First-principles data

HSE06 run on potassium trisulfide (100) [Cmc2₁], 10.8 Å film finished: calculated band-gap energy = 2.56 eV
PBEsol run on Ti₄WMn₅ (101) [P4/mmm], 11.6 Å film finished: calculated band-gap energy = 0.00 eV
HSE06 run on HfTi₃O₈ [Immm] finished: calculated band-gap energy = 3.58 eV
r2SCAN run on monoclinic aluminium niobate (001) [C2/m], 6.2 Å film finished: calculated band-gap energy = 4.14 eV
HSE06 run on KInSbH [R3m] finished: calculated band-gap energy = 1.46 eV
HISS run on RhPt₂Cu₄Ni [I4/mmm] finished: calculated band-gap energy = 0.00 eV
r2SCAN+SOC run on ytterbium dodecaboride (001) [Fm-3m], 7.5 Å film finished: calculated band-gap energy = 0.00 eV [observed: bulk YbB12 (cubic, NaCl-type arrangement of Yb and B12 cubo-octahedra, Fm-3m): band gap 0.01 eV (single crystal, dc resistivity)]
HSE06 run on Hf₂Ti₂N₃ [C2/m] finished: calculated band-gap energy = 0.00 eV
HISS+SOC run on BaAu₂InBi (100) [I-4m2], 9.4 Å film finished: calculated band-gap energy = 0.00 eV
TM run on chromium dibromide (001) [P4₂/mnm], 9.4 Å film (remark: doubtful: the gap is so narrow that the bands may be crossed or inverted) finished: calculated band-gap energy = 0.04 eV
r2SCAN+D3(BJ) run on Hf₃Zr₂SSe₉ [Cm], nanosheet, 1 layer finished: calculated band-gap energy = 0.90 eV
PBEsol+DMFT run on MgY₂Pd₃ [P4/mmm] finished: calculated band-gap energy = 0.00 eV